DFT results

Formula & Symmetry & System & experimental value & Method & Remark & Result \\
\hline
LiNbO3-type TiFeO3 & - & in the ScFeO3 lattice & unstrained TiFeO3 (ilmenite, R-3): ordered moment 4 μB (for Fe) & HSE & - & max. atomic spin moment m_s 3.700 Bohr magnetons \\
LiNbO3-type nickel titanium trioxide & - & -1% isotropic strain within the (0001) plane & unstrained NiTiO3 (R-3): ordered moment 2.3 μB (for Ni, neutron diffraction) & r²SCAN & - & max. atomic spin moment m_s 1.590 Bohr magnetons; E_strain 2.339 meV/atom; average of the two in-plane principal stresses (tension taken as positive) -3.501 GPa \\
hexagonal W3VS8 & P-6m2, #187 & -2.25% biaxial strain in (0001), no Poisson relaxation & - & DFT-LDA & doubtful: the run may have ended in a false, metastable or unconverged electronic or spin state & max. atomic spin moment m_s 0.025 Bohr magnetons \\
LiNbO3-type InFeO3 & R3c, #161 & +2% biaxial strain in (11-20), no Poisson relaxation & - & r²SCAN & not the ground state & max. atomic spin moment m_s 4.130 Bohr magnetons; E_strain 9.446 meV/atom; average of the two in-plane principal stresses (tension taken as positive) 6.705 GPa \\
hexagonal Mn2SSe & P-6m2, #187 & - & - & r²SCAN & doubtful: the result may owe much to the strain of another method's geometry & max. atomic spin moment m_s 4.116 Bohr magnetons \\
cubic Ni2GaO4 & Fd-3m, #227 & - & - & r²SCAN & - & max. atomic spin moment m_s 1.380 Bohr magnetons \\
trigonal Mn2BiBr & P3m1, #156 & in the Mn2BiCl lattice & - & RPBE & - & max. atomic spin moment m_s 4.228 Bohr magnetons \\
Ni2Sb3O7 & Cmc21 & - & - & r²SCAN & - & max. atomic spin moment m_s 1.620 Bohr magnetons \\
hübnerite (manganese tungsten oxide) & - & +3% isotropic strain within the (100) plane & unstrained MnWO4 (wolframite, monoclinic P2/c): ordered moment 4.5 μB (for Mn, 9 K, neutron diffraction) & GGA-PBE & - & max. atomic spin moment m_s 4.444 Bohr magnetons \\
triclinic Li2CrMn2O7 & P-1, #2 & - & - & PBE+U & - & max. atomic spin moment m_s 3.160 Bohr magnetons \\
hexagonal MnCa4S5 & P-6m2, #187 & - & - & GGA-PBEsol & - & max. atomic spin moment m_s 4.299 Bohr magnetons \\
cubic BiCr6SbO12 & F-43m, #216 & - & - & PBE+U & - & max. atomic spin moment m_s 3.260 Bohr magnetons \\
calcite-type iron(II) carbonate & - & [1-100] axis strained uniaxially by +3% & unstrained FeCO3 (calcite type, R-3c): ordered moment 5 μB (for Fe, neutron diffraction) & r²SCAN & - & max. atomic spin moment m_s 3.674 Bohr magnetons; E_strain -40.17 meV/atom; σ_uniaxial (tensile > 0) 3.485 GPa \\
monoclinic HfTi2VO8 & P2, #3 & [010] axis strained uniaxially by +1% & - & GGA-PBE & - & max. atomic spin moment m_s 0.884 Bohr magnetons \\
pyrophanite (manganese metatitanate) & R-3, #148 & - & ordered moment 4.55 μB (I, for Mn, neutron diffraction) & rev-vdW-DF2+U & - & max. atomic spin moment m_s 4.591 Bohr magnetons \\
SrCa2V2O7 & Cmcm & - & - & PBE+U & - & max. atomic spin moment m_s 0.970 Bohr magnetons \\